Task: estimate the HSE06@PBE result for a sheet of Sn3SeS5 (remark: doubtful).
Answer: ionization potential 7.03 eV

Q: What does PBE give for W4GaS8 (F-43m) ((001)-plane biaxial strain: +1.5%, cell clamped out of plane)?
A: The average nearest-neighbour interatomic distance is 2.361 Å, the smallest first-neighbour distance of sulfur is 2.353 Å and the maximum distance from S to its first-shell neighbors is 2.637 Å.

Task: estimate the AM05 result for Mn2PtPd5 (P4/mmm).
Answer: ΔEf -0.20 eV per atom

Task: estimate the SCAN result for In7P5As2 (C2) (48% unlike-species pairs, C2 ordering).
Answer: directionally averaged hole effective mass (harmonic mean) 0.110 m_e

As measured, Ni (Fm-3m) has a saturation moment per atom of 0.616 μB.
Q: What does rSCAN give for fcc Ni (ferromagnetic)?
A: The magnetic moment is 0.73 μB per atom.

Task: estimate the PBEsol result for ordered Ge0.75Sn0.25 (P6_3mc) (remark: without LO-TO splitting).
Answer: ω_max(Γ) 270 cm⁻¹

Q: What does rVV10 give for SnWS3Se (P3m1)?
A: The cell volume per atom is 22.1 Å^3/atom.

Task: estimate the MACE-MPA-0 (machine-learned potential) result for ZrTiSiGe (Pm).
Answer: bulk modulus B 146 GPa

Q: What does PBEsol give for CrInF5 (Immm)?
A: The computed band gap is 0.00 eV.

Q: What does PBE give for RuMoWTiO8 (Pm)?
A: The computed band gap is 0.00 eV.

When SnO2 (P42/mnm) is measured, the volume is 11.91 Å³/atom (diffraction).
Task: estimate the PBE result for SnO2 (P42/nmc).
Answer: cell volume per atom 11.9 Å^3/atom

Q: What does PBEsol give for In5AlSb4As2 (Cm)?
A: The lowest Γ-point phonon frequency excluding acoustic modes (imaginary reported as negative) is 35.13 cm⁻¹.

Q: What does PBEsol give for BaSr2Pb3O9 (P-3m1) (remark: doubtful: it includes the strain energy of another functional's geometry)?
A: The ΔEf is -1.74 eV per atom.

Task: estimate the PBEsol result for SnCdS2 (P4/mmm).
Answer: cell volume per atom 21.4 Å^3/atom

Q: What does rev-vdW-DF2 give for WVS2Se2 (P3m1) (under biaxial strain of +1.2% in the (0001) plane)?
A: The magnetic moment is 0.13 μB per atom.

Task: estimate the r²SCAN result for Mg2InVO6 (Cc) (under biaxial strain of +3% in the (001) plane).
Answer: maximum distance from O to its first-shell neighbors 2.160 Å and strain along the (001) plane normal -3.219 %

Q: What does PBEsol give for Pt2GeSi (Pmn21) (+1% biaxial strain in the (010) plane)?
A: The cell volume per atom is 15.7 Å^3/atom.

Q: What does PET-OMat-S (machine-learned potential) give for MgAl2CGe (P3m1) (+2.4% uniaxial deformation along [0001], cell otherwise fixed)?
A: The total energy per atom referenced to zero strain is 2.765 meV/atom and the uniaxial stress (tension positive) is 2.362 GPa.

Q: What does PBE give for KLaZr2O6 (Pmm2) (at the lattice parameters of KLaTi2O6)?
A: The computed direct band gap is 3.331 eV.

Q: What does LDA give for PtNiSi2 (Pmc2_1) (under biaxial strain of -2% in the (010) plane)?
A: The maximum distance from Si to its first-shell neighbors is 2.685 Å and the strain along the (010) plane normal is 2.150 %.

Q: What does PET-OMat-S (machine-learned potential) give for Ti2CN (P3m1)?
A: The energy relative to the ordered P-3m1 structure is -13.70 meV/atom.

Q: What does PET-OMat-S (machine-learned potential) give for HfMoTi2O8 (P422)?
A: The cell volume per atom is 10.4 Å^3/atom.

Task: estimate the PBE result for Au3Cu2Ag3 (P-4m2) (remark: doubtful: the k-mesh, or the interpolation on it, may be too coarse).
Answer: electronic density of states near the Fermi level (within about 0.2 eV) 0.323 states/eV per atom

Q: What does SevenNet-l3i5 (machine-learned potential) give for Sn4HfGe3 (P3m1)?
A: The ΔEf is 0.19 eV per atom.

Task: estimate the LAK result for LaPd2Ge2 (I4/mmm) (at the lattice parameters of LaNi2Ge2).
Answer: electronic density of states near the Fermi level (within about 0.2 eV) 0.461 states/eV per atom

Q: What does LAK give for ScGa2AlO6 (Cm)?
A: The computed direct band gap is 3.649 eV.

Q: What does WC give for Cs2RbYCl6 (Fm-3m) (remark: doubtful)?
A: The directionally averaged hole effective mass (harmonic mean) is 2.574 m_e.

Q: What does GLLB-SC give for ordered ZnSe0.5Te0.5 (P3m1)?
A: The directionally averaged hole effective mass (harmonic mean) is 0.242 m_e.

Task: estimate the PBEsol result for ordered Ge0.25Si0.75O2 (P3).
Answer: cell volume per atom 16.2 Å^3/atom

Task: estimate the MACE-MPA-0 (machine-learned potential) result for Ca2FeMoBi4 (P-4m2) (remark: without LO-TO splitting).
Answer: ω_max(Γ) 159 cm⁻¹

Q: What does PBE give for Sr2MgOsO6 (Fm-3m) (+2.25% shear, axes [110] and [001])?
A: The magnetic moment is 0.19 μB per atom.

Q: What does r2SCAN+rVV10 give for ZrWS4 (P2/m) (at 1 gigapascals)?
A: The computed band gap is 0.00 eV.